Computed values

| crystal | symmetry | system | observed | theory | V/N [A^3/atom] |
|---|---|---|---|---|---|
| VNbS3 | P6322, No. 182 | - | - | r2SCAN+rVV10 | 17.0 |
| ScBe2SmS5 | Cmc21, No. 36 | - | - | r2SCAN+rVV10 | 18.3 |
| Rb3K11(Se3)(PO4)4 | P1 | - | - | DFT (r2SCAN) | 20.1 |
| NbSe | C2/m | - | - | r2SCAN+rVV10 | 19.4 |
| Fe3VScLu | P213, No. 198 | - | - | DFT (r2SCAN) | 16.1 |
| GdSc3O6 | Pcca | - | - | DFT (r2SCAN) | 12.8 |
| AlGe3N5 | P63/mmc, No. 194 | - | - | DFT (r2SCAN) | 12.2 |
| InZnAgSe3 | Cm, No. 8 | - | - | r2SCAN+rVV10 | 25.8 |
| BaIn2Ge2As2 | Cmcm | - | - | r2SCAN+rVV10 | 28.0 |
| Fe12RbSi16O48 | C2, No. 5 | - | - | r2SCAN+U+rVV10 | 12.4 |
| SnCrS2 | R-3m, No. 166 | - | - | DFT (r2SCAN) | 20.9 |
| B2AsP | I-42d | - | - | r2SCAN+rVV10 | 12.6 |
| Al2BaGe | P21/m, No. 11 | - | - | DFT (r2SCAN) | 24.9 |
| RuCoSi2 | P21, No. 4 | - | - | DFT (r2SCAN) | 12.0 |
| TaN | P63/mmc, No. 194 | - | TaN (P6/mmm): volume 11.31 Å³/atom (diffraction) | DFT (r2SCAN) | 10.7 |
| Sc2SbTe3 | P3m1, No. 156 | - | - | r2SCAN+rVV10 | 29.6 |
| HfWO4 | Pmn21 | - | - | DFT (r2SCAN) | 11.8 |
| NiPd2 | Pnma | - | - | DFT (r2SCAN) | 13.8 |
| Nb2GaAgS5 | C2, No. 5 | - | - | r2SCAN+rVV10 | 20.7 |
| CSb3 | C2/m, No. 12 | - | - | r2SCAN+rVV10 | 28.9 |
| Ga2Co2Mn2SrGe2 | P4mm, No. 99 | - | - | DFT (r2SCAN) | 16.3 |
| Ta4CuC | Pm | - | - | DFT (r2SCAN) | 14.9 |
| HfMnCu2S4 | Pc, No. 7 | - | - | r2SCAN+rVV10 | 18.0 |
| CuGaGeP3 | P4/nmm | - | - | r2SCAN+rVV10 | 16.2 |
| AlO(NO3) | Pbca | - | - | r2SCAN+rVV10 | 11.3 |
| Cu2MgSiS4 | Pmn21 | - | volume 18.83 Å³/atom (293 K, diffraction) | DFT (r2SCAN) | 18.6 |
| SnPb2CaTe4 | P4/mmm, No. 123 | - | - | r2SCAN+rVV10 | 33.2 |
| Zr5C4Sb | Pmma | no spin | - | DFT (r2SCAN) | 17.6 |
| In2C | I4/mmm | - | - | DFT (r2SCAN) | 24.3 |
| MgCoS2 | R3m | - | - | r2SCAN+rVV10 | 20.3 |
| Zr3MgSrCN4 | R3m, No. 160 | - | - | DFT (r2SCAN) | 13.0 |
| RuSiO6 | P21/c, No. 14 | - | - | r2SCAN+rVV10 | 15.1 |